Simulation summary

CaPbF4 in I41/amd by HSE06 -> calculated least direct gap 6.30 eV
Li6HfTi2N6 in P-3 by HSE06 -> calculated least direct gap 3.35 eV
K4HfTe4 in Pnma by HSE06 -> calculated least direct gap 3.28 eV
KYSi in P4/nmm by HSE06 -> calculated least direct gap 1.22 eV
BaSb2O4 in C2/m by HSE06 -> calculated least direct gap 4.30 eV
CsClF4 in Cmmm by HSE06 -> calculated least direct gap 5.87 eV, density 3.23 g/cm³, energy above competing phases 22 meV/atom
Pb2SeBr2 in P-3m1 by HSE06 -> calculated least direct gap 2.00 eV
Mg2CdCl6 in P-31m by HSE06 -> calculated least direct gap 5.84 eV
Sb2O3 in P21/m by HSE06 -> calculated least direct gap 3.87 eV [lab value: Sb2O3 (Pccn): optical gap = 3.32 eV (taking the transition as direct, at an unstated temperature, by diffuse reflectance, on a powder)]
TlIrBr6 in R-3m by HSE06 -> calculated least direct gap 1.46 eV
IrSbS in Pca21 by HSE06 -> calculated least direct gap 2.31 eV
CsLaCdTe3 in Cmcm by r2SCAN+rVV10 -> calculated least direct gap 2.11 eV
Si2ON2 in Pbcn by HSE06 -> calculated least direct gap 6.70 eV
SbPS4 in C2221 by HSE06+D3 -> calculated least direct gap 2.62 eV, density 3.23 g/cm³
SnGeOF2 in C2/m by HSE06 -> calculated least direct gap 3.61 eV
Na2CuTaS4 in I-42m by HSE06 -> calculated least direct gap 2.82 eV
CuVO3 in R3c by HSE06 -> calculated least direct gap 1.42 eV
TlGeBr3 in R3c by HSE06 -> calculated least direct gap 2.29 eV
LiBr2 in I4/mmm by r2SCAN+rVV10 -> calculated least direct gap 1.75 eV
NbN in I41md by r²SCAN -> calculated least direct gap 0.86 eV
KFeSe2 in C2/m by HSE06 -> calculated least direct gap 2.26 eV
Zn4Ge3Mo3O16 in Pmn21 by r2SCANh -> calculated least direct gap 2.86 eV, density 6.19 g/cm³
Rb2HfSe3 in Cmcm by HSE06 -> calculated least direct gap 2.29 eV
RbKBr6 in P2/m by HSE06 -> calculated least direct gap 3.39 eV